Sn₂ZrHfS₈ [Pm, No. 6], freestanding sheet, 1-layer slab; rev-vdW-DF2; calculated band gap 1.30 eV
L12 NiPt3 [Pm-3m], neutral Ni-on-Pt antisite, 32-atom cell; HSE06 (remark: doubtful: the k-mesh, or the interpolation on it, may be too coarse); net spin moment of the cell 20.99 μB; largest spin moment on one atom 1.559 μB
Janus SnSSe [P3m1], sheet, 2 layers; HSE06@PBE; calculated band gap 1.46 eV; vs expt.: SnSSe (alloy, P-3m1): band gap = 1.59 eV (nanostructure, diffuse reflectance)
ordered Ga₀.₅Al₀.₅N [Cm, No. 8], neutral vacancy on the Ga sublattice (site 2 of 3), 24 atoms per supercell; TPSS; largest spin moment on one atom 0.514 μB
V₂HfH₄ [I4₁/a, No. 88]; r2SCAN; volume 8.1 Å³/atom
rhombohedral BiI3 [R-3], sheet, 2 layers; PBE+D3(BJ); ionization energy 6.37 eV; vs expt.: BiI3 (R-3): ionisation energy = 6.3 eV (film, ultraviolet photoelectron spectroscopy)
1T-CrTe₂ [P3̄m1, No. 164], freestanding sheet, 2L; HSE06 (remark: doubtful: this k-mesh is coarse for a metal); work function 5.77 eV
NiCoFe [Imm2, No. 44], (010)-oriented surface, 8.8 Å thick; MEAM (force field); surface energy 2.22 J/m2
CoNiB2 [Amm2], (010) surface, 8.6 Å film; PET-OMat-S (machine-learned potential); surface energy 2.72 J/m2
ZnCsBP₂O₈ [P1̄, No. 2]; LDA; lattice constant a 7.434 Å; lattice constant b 7.670 Å; lattice constant c 7.869 Å; vs expt.: a = 7.506, b = 7.914, c = 8.038 Å (on the paper's own axes)
BiGaRu₂ [P2₁, No. 4], (001)-oriented surface, 5.1 Å thick; r2SCAN; electron affinity 4.10 eV
WTa₂Si₆, (001) thin film, ~13 Å thick ({0001} of the parent hexagonal lattice), outermost Ta replaced by Hf; RPBE; work function 3.26 eV